Computed values

PBE+D3(BJ) run on orthorhombic ordered MoS1.5Se0.5 (Pmn21) finished: cell volume per atom = 18 Å³/atom
DFT (PBEsol) run on trigonal ordered TlAlPSb0.75As0.25 (P3m1) finished: cell volume per atom = 27 Å³/atom
MACE-MPA-0 (machine-learned potential) run on spinel CdFe2O4 (Fd-3m) finished: cell volume per atom = 12 Å³/atom
DFT (PBE) run on KAlMo2O8 (P-3m1) finished: cell volume per atom = 17 Å³/atom
DFT (PBEsol) run on tetragonal BiCo2Zr2Sb (P-4m2) finished: cell volume per atom = 19 Å³/atom
DFT (PBEsol) run on LuYNi2In (Amm2) finished: cell volume per atom = 19 Å³/atom
DFT (PBE) run on tetragonal MoTa3Ge4Si4 (I4mm) finished: cell volume per atom = 15 Å³/atom
PET-OMat-S (machine-learned potential) run on MnFe3Co4B4 (Amm2) finished: cell volume per atom = 9 Å³/atom
DFT (PBEsol) run on platinum (Pt) finished: cell volume per atom = 15 Å³/atom; vs lab value: volume 15.08 Å³/atom (diffraction)
DFT (PBEsol) run on tetragonal TiCuRbN2 (P-4m2) finished: cell volume per atom = 16 Å³/atom
DFT (PBE) run on InS (Pnnm) finished: cell volume per atom = 26 Å³/atom; vs lab value: volume 23.29 Å³/atom (diffraction)
DFT (PBEsol) run on tetragonal tantalum dioxide fluoride (TaO2F) (P42/mmc) finished: cell volume per atom = 15 Å³/atom
DFT (PBEsol) run on Ga2PN (C2/m) (remark: doubtful: it relaxed to a cell whose proportions differ from the given one's by over 8%) finished: cell volume per atom = 15 Å³/atom
DFT (PBEsol) run on orthorhombic ordered Sn0.5Si0.5O2 (Cmmm) finished: cell volume per atom = 10 Å³/atom
DFT-LDA run on orthorhombic ordered Ga0.8Al0.2Sb (Imm2) finished: cell volume per atom = 28 Å³/atom
MACE-MPA-0 (machine-learned potential) run on orthorhombic TiZrHfGeO8 (P222) finished: cell volume per atom = 11 Å³/atom